Simulation summary

compound	space group	system	method	result	measured
Li3Fe3PdO8	R-3m	+1.6% biaxial strain in the (0001) plane, other dimensions held	PBEsol	spin polarization near the Fermi level -16.10 %; maximum spin magnetic moment on a single atom 3.797 Bohr magnetons; strain-induced change in total energy 4.548 meV per atom; avg. in-plane stress (+ = tension) 4.883 GPa	-
MoCoNi2	F-43m	-	BLYP	DOS near E_F (about ±0.2 eV) 1.157 states/eV per atom; ⟨v_F⟩ 1.891 10⁵ m/s; spin polarization near the Fermi level 20.89 %; maximum spin magnetic moment on a single atom 0.699 Bohr magnetons	-
Sr2TiNbO6	P4/mmm	+1.6% biaxial strain in the (100) plane, other dimensions held	WC	calculated band gap E_g 0.00 eV	-
α-germanium monotelluride	R3m	-	LDA	polycrystalline shear modulus in the Voigt-Reuss-Hill approximation 36.86 GPa; E_VRH 88.25 GPa; C11 114.9 GPa; C12 19.87 GPa; C13 28.75 GPa	shear modulus = 23.4 GPa (ultrasonic pulse-echo time of flight), Young's modulus = 50.9 GPa (resonant ultrasound spectroscopy at room temperature)
Mn2SnS4	Cmmm	+1.2% biaxial strain in the (001) plane	PBEsol	maximum spin magnetic moment on a single atom 4.094 Bohr magnetons; strain-induced change in total energy 1.613 meV per atom; avg. in-plane stress (+ = tension) 1.279 GPa	-
Al6Sb5As	Pm	-	PBEsol	calculated band gap E_g 0.67 eV	-
Ag3AuCu2Sn2	Pm	+1.5% biaxial strain in the (010) plane	PET-MAD-S 1.6 (machine-learned potential)	atomic volume 17.7 Å^3/atom	-
Cd3Zn3SSe5	P3m1	-	optB88-vdW	orientationally averaged effective hole mass (harmonic average) 0.225 m0	-
MnSnSe3	R3	-2% uniaxial strain along [0001]	PBE	total magnetic moment per atom 0.69 Bohr magnetons per atom	-
Ta2O5	Pmm2	-0.5% uniaxial strain along [100]	PBE	unit-cell parameter a 3.847 Å; b 7.412 Å; lattice constant c 6.240 Å; mass density 8.249 g/cc; mean NN distance 1.944 Å; minimum distance from O to its nearest neighbors 1.928 Å	unstrained Ta2O5 (phase not stated): density = 8.24 g/cm³
Pd2CuSn	P-6m2	-	rev-vdW-DF2	atomic volume 18.1 Å^3/atom	-
B2 TiCo	-	-	PBEsol	DOS near E_F (about ±0.2 eV) 1.088 states/eV per atom; ⟨v_F⟩ 3.279 10⁵ m/s; maximum spin magnetic moment on a single atom 0.724 Bohr magnetons	-
AuCo4In3	P-6m2	-	PBEsol	atomic volume 16.3 Å^3/atom	-
ScInGaN3	C2/m	-	PBE	calculated band gap E_g 1.49 eV	-
MgGa2SiO6	P-6m2	at 3 GPa	PET-MAD-S 1.6 (machine-learned potential)	atomic volume 9.9 Å^3/atom	-
B4NP3	R3m	-	PBE	ΔE_f -0.27 eV atom⁻¹	-
Ga2BAs3	P3m1	-	r2SCAN	atomic volume 19.7 Å^3/atom	-
SnGe3SeTe3	Cm	+2% biaxial strain in the (001) plane	PBE	average electron effective mass 0.20 m0	-
Hf3Mn8Al	R3m	-	PBE	maximum spin magnetic moment on a single atom 1.330 Bohr magnetons	-
PtCuGa2	P4/mmm	-	PET-OMat-S (machine-learned potential)	C44 45.04 GPa; Poisson's ratio (Hill) 0.430	-
SnGe3O8	Cmmm	+2.4% uniaxial strain along [010], other dimensions held	PBEsol	average electron effective mass 0.19 m0	-
cesium silver indium chloride double perovskite	-	-	PBE	calculated min. direct gap 1.027 eV	-
HfSnO4	P-4m2	at 5 GPa	MACE-MPA-0 (machine-learned potential)	atomic volume 11.2 Å^3/atom	-
Li2TiWO6	R3	-0.75% uniaxial strain along [0001]	PBE	strain-induced change in total energy 0.413 meV per atom; uniaxial tensile stress (negative in compression) -1.451 GPa	-